Compound & Space group & System & Functional & Remark & Result & measured \\
\hline
Na$_{3}$ClI$_{2}$ & P$\bar{3}$m1, No. 164 & +1.5% biaxial strain in the (0001) plane & DFT-PBE & - & calculated bandgap energy 3.34 eV & - \\
Ta$_{2}$W$_{3}$N$_{5}$ & Cm, No. 8 & - & revTPSS & - & N(E) within ~0.2 eV of E$_{F}$ 0.424 states/eV per atom & - \\
ordered PdGe$_{0.25}$Si$_{0.75}$ & R3, No. 146 & - & SevenNet-l3i5 (machine-learned potential) & - & V/N 14.8 Å³ per atom & - \\
ordered Rb$_{0.5}$K$_{0.5}$VF$_{4}$ & Pmmn, No. 59 & - & PBE+U & - & cell parameter a 7.806 Å; b-axis lattice constant 7.809 Å; lattice parameter c 6.216 Å & - \\
Li3Ti8O16 & P-4m2 & -1.5% uniaxial strain along [001] & GFN1-xTB (tight binding) & - & V/N 8.5 Å³ per atom & - \\
half-Heusler TiPtSn & - & -1.5% biaxial strain in the (001) plane & DFT-PBE & - & V/N 19.8 Å³ per atom & unstrained TiPtSn (F-43m): volume 19.48 Å³/atom (diffraction) \\
Ba$_{3}$In$_{2}$O$_{6}$ & I4/mmm, No. 139 & -1.2% uniaxial strain along [001] & DFT-HSE06 & - & calculated min. direct gap 2.783 eV & - \\
GeBiSb3S7 & P3m1 & - & LDA (VWN) & - & average electron effective mass 0.20 m_e & - \\
rock-salt RbBr & Fm$\bar{3}$m, No. 225 & +3% biaxial strain in the (110) plane, other dimensions held & DFT-r2SCAN & - & harmonic mean of the directional hole effective masses 1.811 m_e & - \\
ordered Sn$_{0.2}$Si$_{0.8}$C & P3m1, No. 156 & +1.5% biaxial strain in the (0001) plane & DFT-PBEsol & - & V/N 11.7 Å³ per atom & - \\
cubic perovskite SrHfO$_{3}$ & - & -0.8% uniaxial strain along [110] & mBJ & - & calculated bandgap energy 5.17 eV & unstrained SrHfO3 (cubic perovskite, Pm-3m): band gap 6.1 eV \\
sphalerite (ZnS) & - & - & PBE0@PBE & - & calculated bandgap energy 4.07 eV & band gap 3.8 eV (cubic, single crystal) \\
PbCd5S2Se4 & Cm & -1.5% uniaxial strain along [010] & DFT-r2SCAN & - & V/N 29.0 Å³ per atom & - \\
SrLa$_{2}$FeO$_{6}$ & R$\bar{3}$, No. 148 & - & DFT-PBEsol & - & enthalpy of formation -2.69 eV atom⁻¹ & - \\
Zn3PSb & Pmm2 & - & DFT-PBEsol & - & cell parameter a 3.948 Å; b-axis lattice constant 4.173 Å; lattice parameter c 6.242 Å; mass per unit volume 5.633 g/cm³; average distance from each atom to its closest neighbor 2.490 Å & - \\
SrFe$_{2}$As$_{2}$ & I4/mmm, No. 139 & - & rSCAN & - & calculated bandgap energy 0.00 eV & - \\
Au$_{2}$GeP$_{2}$ & Cmcm, No. 63 & on the lattice of Au2PbP2 & DFT-PBE & doubtful & N(E) within ~0.2 eV of E$_{F}$ 0.319 states/eV per atom & - \\
ordered W$_{0.5}$Mo$_{0.5}$Te$_{2}$ & P$\bar{6}$m2, No. 187 & -0.5% biaxial strain in the (0001) plane & rev-vdW-DF2 & - & calculated min. direct gap 0.963 eV & - \\
VW$_{4}$N$_{5}$ & P$\bar{6}$m2, No. 187 & -2.25% biaxial strain in the (0001) plane, other dimensions held & DFT-PBE & - & average distance from each atom to its closest neighbor 2.136 Å; shortest N nearest-neighbour distance 2.080 Å; longest N bond length in the first coordination shell 2.203 Å & - \\
Hg2SSe & P3m1 & - & DFT-r2SCAN & - & V/N 27.9 Å³ per atom & - \\
ordered CuIn$_{0.5}$Ga$_{0.5}$O$_{2}$ & P$\bar{3}$m1, No. 164 & +1.2% uniaxial strain along [1-100] & DFT-HSE06 & - & calculated bandgap energy 1.86 eV & - \\
PbFe$_{2}$SnO$_{6}$ & Fm$\bar{3}$m, No. 225 & - & PET-OMat-S (machine-learned potential) & without LO-TO splitting & highest Γ-point phonon frequency 531 cm⁻¹ & - \\
ordered GaP$_{0.25}$As$_{0.75}$ & Pm, No. 6 & at 1.5 GPa & GFN1-xTB (tight binding) & - & V/N 23.0 Å³ per atom & - \\
Ge$_{2}$SbGaTe$_{5}$ & P3m1, No. 156 & +0.8% biaxial strain in the (0001) plane & DFT-PBE & - & N(E) within ~0.2 eV of E$_{F}$ 0.249 states/eV per atom & - \\